formula & space group & theory & volume per atom [Å^3/atom] & observed \\
\hline
Ta₂NbCN₂ & Amm2, no. 38 & PET-MAD-S 1.6 (machine-learned potential) & 12 & - \\
aluminium antimonide & I-4m2, no. 119 & MACE-MPA-0 (machine-learned potential) & 30 & AlSb (F-43m): volume = 28.86 Å³/atom (diffraction) \\
SrCaSi & Pnma, no. 62 & DFT-PBEsol & 29 & volume = 30.63 Å³/atom (diffraction) \\
Ga₄P₃N & P-43m, no. 215 & DFT-PBEsol & 18 & - \\